## antifluorite Li₂Se (111) surface, 6.9 Å thick
PBE+D3 results
surface energy: 0.51 J/m²

## NiAs-type CrSb in P63/mmc, (10-10) surface, 3.5 Å film
DFT-PBE results
surface energy: 0.90 J/m²

## SnSb₂Te₄, Tl_Sn center in a sheet, in-plane εxx = εyy = +1%, 1/4 substitution
MACE-MPA-0+D3(BJ) (machine-learned potential) results
substitution energy: 0.22 eV

## InBr3 in C2/m, sheet, 1 layer
r2SCAN+D3(BJ) results
calculated smallest direct gap: 3.621 eV

## Ba2Bi3 in Immm
revPBE+D3(BJ) results
calculated band gap: 0.00 eV
experiment: band gap 0 eV (a metal, no gap)

## In₂SeS, Sb_Se center in a sheet, doped with 11.1% antimony
DFT-PBE results
remark: doubtful
work function: 5.90 eV

## InAlPAs (112̄0) surface in P3m1, 10.3 Å thick
DFT-PBE results
electron affinity: 3.95 eV

## ZrVCoSi₂ in I4̄m2
PW91 results
remark: doubtful: it includes the strain energy of another functional's geometry
formation energy: -0.55 eV per atom

## WAsBr in Pm
r2SCAN+D3(BJ) results
mean distance from Br to its 3 nearest neighbours: 2.627 Å

## Li₂NbOsO₆ in R3, Pd_Li center (site 1 of 2), 1 out of 8
optB88-vdW results
density of states within about 0.4 eV of the Fermi level: 0.473 states/eV per atom

## HfGeO₄ (010) surface in Cmmm, 10.0 Å thick
DFT-PBE results
ionization potential: 6.94 eV

## tetragonal rutile SnO₂ (110) surface, 6.8 Å thick
MACE-MPA-0 (machine-learned potential) results
surface energy: 0.95 J/m²